1. Co4Al3Ge in Pmmm: hybrid DFT (HSE06) (remark: doubtful) mean atomic volume 11.5 Å3/atom
2. gallium monoxide (GaO) in Immm, No. 71: PET-OMat-S (machine-learned potential) mean atomic volume 14.1 Å3/atom
3. ZnLa3O in Pm-3m, No. 221: DFT (r2SCAN) D_calc 6.532 g cm⁻³, average distance from each atom to its closest neighbor 2.719 Å, a-axis length 5.022 Å, avg. NN distance at the Zn site (12 neighbors) 3.551 Å
4. Ir4CuPd5 in P2/m, No. 10: DFT (LDA) DOS within ~0.4 eV of E_F 1.052 states/eV per atom, alloy formation enthalpy from the R-3m parent compounds Ir2Pd3 and Ir2Cu3 -18.60 meV per atom
5. 2H-silver aluminum oxide, uniaxial [0001] strain of +2%: HISS calculated direct band gap 4.559 eV
6. Cd4SSe2Te in P2/m, No. 10: PET-MAD-S 1.6 (machine-learned potential) ΔH_f -0.58 eV per atom
7. vacancy-ordered double perovskite Cs2RuBr6: OFR2 ΔH_f -1.28 eV per atom
8. PbGe3 in R-3m, No. 166: DFT (PBEsol) C33 95.85 GPa, C44 23.33 GPa, Poisson's ratio from the Hill-averaged bulk and shear moduli 0.283, polycrystalline longitudinal sound velocity 3.621 km s⁻¹, v_t (polycrystal) 1.993 km s⁻¹, θ_D^el 220.2 K
9. Ga2AlAs3 in P3m1, No. 156, under biaxial strain of +3.6% in the (0001) plane: PET-OMat-S (machine-learned potential) (remark: without LO-TO splitting) highest-frequency Γ mode without LO–TO splitting 347 cm-1
10. BaAg2As4 in Fddd, No. 70: DFT (r2SCAN) mean atomic volume 25.4 Å3/atom
11. WNi4Cu in F-43m: optB86b-vdW ΔH_f 0.06 eV per atom
12. hafnium disulphide (HfS2) in I4/m, No. 87: BEEF-vdW calculated band-gap energy 1.33 eV; vs measured: HfS2 (P-3m1): band gap = 2.06 eV (an indirect gap, at 20 K, by optical transmittance and thermoreflectance, on a single crystal)
13. magnesium indium sulfide (MgIn2S4) in I-42m, No. 121: DFT (LDA) ΔH_f -0.88 eV per atom
14. Li2PbGeS3Se in Cm, No. 8, +2% (010) biaxial strain, out-of-plane dimension fixed: DFT (PBEsol) (remark: without LO-TO splitting) highest-frequency Γ mode without LO–TO splitting 373 cm-1
15. Rh2CuZn3 in Cmmm, on the lattice of Rh2AgZn3: DFT (r2SCAN) (remark: without LO-TO splitting) highest-frequency Γ mode without LO–TO splitting 231 cm-1
16. Mg3Rh3Ge in R-3m, No. 166: hybrid DFT (HSE06) (remark: without LO-TO splitting) highest-frequency Γ mode without LO–TO splitting 384 cm-1